DFT results

[PBE] SnGeSi [Cm], (001) biaxial strain, ε = -1.6%: lattice constant a = 13.70 Å, lattice constant b = 4.139 Å, lattice constant c = 6.007 Å, density = 4.718 g/cm³, mean distance to the nearest neighbour = 2.462 Å, shortest distance from Si to its first shell of neighbours = 2.342 Å
[PET-MAD-S 1.6 (machine-learned potential)] cassiterite (tin(IV) oxide), (110) biaxial strain, ε = +2.4%: volume = 12.6 Å³ per atom [expt.: unstrained SnO2 (P42/mnm): volume 11.91 Å³/atom (diffraction)]
[PW91] silicon(IV) oxide (SiO2) [Pna21], +3% axial strain along [001] at fixed cross-section: hole mass (harmonic mean over directions) = 2.323 m_e
[PBEsol] Cu2InAlSe4 [I-4], +3% axial strain along [100] at fixed cross-section: energy relative to the unstrained cell = 5.269 meV/atom, uniaxial stress, positive in tension = 2.541 GPa
[MACE-MPA-0 (machine-learned potential)] InAlNSb [P3m1]: energy of formation = -0.07 eV per atom
[PET-OMAD-S (machine-learned potential)] AgCu2Sn [Pm]: shear modulus (Hill average) = 32.84 GPa, Young's modulus (Hill average) = 89.24 GPa, Poisson's ratio (Hill average) = 0.359, longitudinal speed of sound in a polycrystal = 3.946 km/s, transverse speed of sound in a polycrystal = 1.852 km/s, elastic Debye temperature = 249.8 K
[r2SCAN] ZrMnSn2 [Pmm2], moments aligned ferromagnetically: net moment = 0.81 μB per atom
[PBEsol] MnCoPtNi9 [P4mm]: volume = 11.0 Å³ per atom
[PET-MAD-S 1.6 (machine-learned potential)] Ba2SrHf3O9 [Cmmm], at 20 GPa: volume = 13.0 Å³ per atom
[PBEsol] Cr3Mn3Zn2C2 [P-4m2], (110) biaxial strain, ε = -0.75%: net moment = 1.07 μB per atom
[LDA (VWN)] L10 PtFe [P4/mmm], at 1.5 GPa: net moment = 0.00 μB per atom [expt.: PtFe (P4/mmm) at ambient pressure: net moment 1.7 μB/atom]
[LDA] Pt4GeSi3 [Pm], (100) biaxial strain, ε = -2.4%: density of states within about 0.2 eV of the Fermi level = 0.256 states/eV per atom, energy relative to the unstrained cell = 14.82 meV/atom, mean in-plane stress, positive in tension = -6.366 GPa